How well do first-principles methods describe Co3Cr4(PO4)6 (P-1)?

Volume: calculated: r²SCAN+U 10.81 Å³/atom; r²SCAN+rVV10 10.65 Å³/atom | expt.: 10.71 Å³/atom (diffraction)